DFT results

- O9Sr3Ti2Zr (P-3m1), +2.4% biaxial strain in the (0001) plane: evGW@r2SCAN calculated smallest direct gap 4.781 eV
- HfS6Sn2 (R-3), at 1 GPa: DD-r2SCANH calculated smallest direct gap 2.111 eV
- BaAl2O4 (C2): DFT-HSE06 calculated smallest direct gap 5.804 eV [lab value: BaAl2O4 (P63): optical gap = 6.5 eV (roughly, at 10 K, by ultraviolet excitation spectroscopy, on a powder)]
- AlAs2Ga4P3 (Imm2): HISS calculated smallest direct gap 2.531 eV, hole mass (harmonic mean over directions) 0.227 m_e
- Cd6SSe7Zn2 (P3m1): rev-vdW-DF2 calculated smallest direct gap 0.427 eV
- Pb2Ti3O8 (C2/m), +1.5% biaxial strain in the (010) plane, other dimensions held: DFT-PBEsol calculated smallest direct gap 1.798 eV
- Au2BaSe4Si (I222): DFT (LDA) calculated smallest direct gap 1.043 eV
- Ge5Sn (P21): DFT-r2SCAN calculated smallest direct gap 0.302 eV